Calculated properties

RbHoS2 (R-3m)
functional: r²SCAN
remark: not the ground state
volume: 27.1 Å³ per atom
measured: volume = 26.87 Å³/atom (293 K, diffraction)